Computed values

PET-OMAD-S (machine-learned potential) run on trigonal TiSi2TaC4 (space group P3m1, trigonal) (remark: without LO-TO splitting) finished: highest phonon wavenumber at q = 0 (without LO–TO splitting) = 771 cm⁻¹
GGA-PBE run on chalcopyrite ZnSiAs2 (remark: without LO-TO splitting) finished: highest phonon wavenumber at q = 0 (without LO–TO splitting) = 378 cm⁻¹
PET-OMat-S (machine-learned potential) run on cubic TiPbO3, at 16 GPa (remark: without LO-TO splitting) finished: highest phonon wavenumber at q = 0 (without LO–TO splitting) = 550 cm⁻¹; vs observed: TiPbO3 (tetragonal perovskite, P4mm) at ambient pressure: highest zone-centre phonon 626.8 cm⁻¹ (ceramic, 300 K, unpolarised Raman)
DFT-LDA run on orthorhombic VHfSi2 (space group Pmn21, orthorhombic) (remark: doubtful: differences from other cells or methods may come from unequal k-meshes, smearings or other settings; without LO-TO splitting) finished: highest phonon wavenumber at q = 0 (without LO–TO splitting) = 462 cm⁻¹
GGA-PBEsol run on 2H-AlP, at 1 GPa (remark: without LO-TO splitting) finished: highest phonon wavenumber at q = 0 (without LO–TO splitting) = 439 cm⁻¹
MACE-MPA-0 (machine-learned potential) run on tetragonal AlSc3YN5 (space group I4mm, tetragonal) (remark: without LO-TO splitting) finished: highest phonon wavenumber at q = 0 (without LO–TO splitting) = 735 cm⁻¹
EAM (force field) run on hcp Au (space group P63/mmc), +1.8% shear strain between [1-100] and [0001] (remark: without LO-TO splitting) finished: highest phonon wavenumber at q = 0 (without LO–TO splitting) = 114 cm⁻¹
SevenNet-l3i5 (machine-learned potential) run on monoclinic Ni3PdSi4 (space group Pm, monoclinic) (remark: without LO-TO splitting) finished: highest phonon wavenumber at q = 0 (without LO–TO splitting) = 381 cm⁻¹
GGA-PBEsol run on hexagonal SiO2 (space group P6222, hexagonal), +1% biaxial strain in the (0001) plane (remark: without LO-TO splitting) finished: highest phonon wavenumber at q = 0 (without LO–TO splitting) = 1169 cm⁻¹; vs observed: unstrained SiO2 (P42/mnm): highest zone-centre phonon 966.2 cm⁻¹ (Raman)
PET-OMAD-S (machine-learned potential) run on cubic InCdSn2 (space group Fm-3m, cubic) (remark: without LO-TO splitting) finished: highest phonon wavenumber at q = 0 (without LO–TO splitting) = 95 cm⁻¹
GGA-PBEsol run on NiAs-type CuSn (space group P63/mmc) (remark: without LO-TO splitting) finished: highest phonon wavenumber at q = 0 (without LO–TO splitting) = 236 cm⁻¹
EAM (force field) run on orthorhombic Ni5PtFe2 (space group Pmmm, orthorhombic) (remark: without LO-TO splitting) finished: highest phonon wavenumber at q = 0 (without LO–TO splitting) = 304 cm⁻¹
PET-MAD-S 1.6 (machine-learned potential) run on tetragonal Ru5Nb2Ta3 (space group P4/mmm, tetragonal) (remark: doubtful: it relaxed to a cell whose proportions differ from the given one's by over 8%; without LO-TO splitting) finished: highest phonon wavenumber at q = 0 (without LO–TO splitting) = 197 cm⁻¹
PET-OMat-S (machine-learned potential) run on triclinic PbSi6C (space group P1, triclinic) (remark: without LO-TO splitting) finished: highest phonon wavenumber at q = 0 (without LO–TO splitting) = 721 cm⁻¹
SevenNet-l3i5 (machine-learned potential) run on orthorhombic Sn8AuSb (space group C222, orthorhombic) (remark: without LO-TO splitting) finished: highest phonon wavenumber at q = 0 (without LO–TO splitting) = 123 cm⁻¹
MACE-MPA-0 (machine-learned potential) run on rhombohedral Pt2Y2AsSb (space group R3m, rhombohedral) (remark: without LO-TO splitting) finished: highest phonon wavenumber at q = 0 (without LO–TO splitting) = 178 cm⁻¹
DFT-LDA run on orthorhombic GeSnO4 (space group Cmmm, orthorhombic) (remark: without LO-TO splitting) finished: highest phonon wavenumber at q = 0 (without LO–TO splitting) = 792 cm⁻¹
r²SCAN run on cubic Ga2PdLi (space group Fm-3m, cubic), +1.6% biaxial strain in the (001) plane (remark: without LO-TO splitting) finished: highest phonon wavenumber at q = 0 (without LO–TO splitting) = 357 cm⁻¹
GGA-PBEsol run on trigonal YLaO3 (space group P3m1, trigonal), at 5 GPa (remark: without LO-TO splitting) finished: highest phonon wavenumber at q = 0 (without LO–TO splitting) = 507 cm⁻¹
r2SCAN+D3(BJ) run on trigonal Zn3HgS2Se2 (space group P3m1, trigonal) (remark: without LO-TO splitting) finished: highest phonon wavenumber at q = 0 (without LO–TO splitting) = 334 cm⁻¹
PET-OMat-S (machine-learned potential) run on triclinic SnMg3Ge2Si2N8 (space group P1, triclinic) (remark: without LO-TO splitting) finished: highest phonon wavenumber at q = 0 (without LO–TO splitting) = 920 cm⁻¹
PET-OMat-S (machine-learned potential) run on orthorhombic CoRhRuTa (space group Pmmm, orthorhombic) (remark: without LO-TO splitting) finished: highest phonon wavenumber at q = 0 (without LO–TO splitting) = 221 cm⁻¹
GGA-PBEsol run on trigonal ZnCdTe2 (space group P3m1, trigonal) (remark: without LO-TO splitting) finished: highest phonon wavenumber at q = 0 (without LO–TO splitting) = 186 cm⁻¹
MACE-MPA-0+D3(BJ) (machine-learned potential) run on rhombohedral AlScO3 (space group R32, rhombohedral) (remark: without LO-TO splitting) finished: highest phonon wavenumber at q = 0 (without LO–TO splitting) = 673 cm⁻¹
GGA-PBEsol run on rhombohedral AlAgSSe (space group R3m, rhombohedral), +3% biaxial strain in the (0001) plane (remark: without LO-TO splitting) finished: highest phonon wavenumber at q = 0 (without LO–TO splitting) = 500 cm⁻¹
GGA-PBEsol run on orthorhombic AlGa2N3 (space group Imm2, orthorhombic), +2% uniaxial strain along [010], other dimensions held (remark: without LO-TO splitting) finished: highest phonon wavenumber at q = 0 (without LO–TO splitting) = 672 cm⁻¹
GGA-PBEsol run on TaMoC2 (space group P-3m1) (remark: without LO-TO splitting) finished: highest phonon wavenumber at q = 0 (without LO–TO splitting) = 671 cm⁻¹
revPBE run on cubic NbLiO3 (remark: without LO-TO splitting) finished: highest phonon wavenumber at q = 0 (without LO–TO splitting) = 519 cm⁻¹; vs observed: NbLiO3 (R-3): highest zone-centre phonon 738 cm⁻¹ (powder, Raman scattering)
PET-MAD-S 1.6 (machine-learned potential) run on cubic AlLaO3 (space group Pm-3m, cubic), +1.5% biaxial strain in the (111) plane (remark: without LO-TO splitting) finished: highest phonon wavenumber at q = 0 (without LO–TO splitting) = 627 cm⁻¹
PET-OMat-S (machine-learned potential) run on tetragonal SiS2 (space group I-42d) (remark: without LO-TO splitting) finished: highest phonon wavenumber at q = 0 (without LO–TO splitting) = 528 cm⁻¹; vs observed: SiS2 (bulk chain structure of edge-sharing tetrahedra, Ibam): highest zone-centre phonon 630 cm⁻¹ (Raman)
PET-OMat-S (machine-learned potential) run on AlBNP (space group P3m1) (remark: without LO-TO splitting) finished: highest phonon wavenumber at q = 0 (without LO–TO splitting) = 841 cm⁻¹
PET-OMAD-S (machine-learned potential) run on TiSi (space group Cmmm) (remark: without LO-TO splitting) finished: highest phonon wavenumber at q = 0 (without LO–TO splitting) = 368 cm⁻¹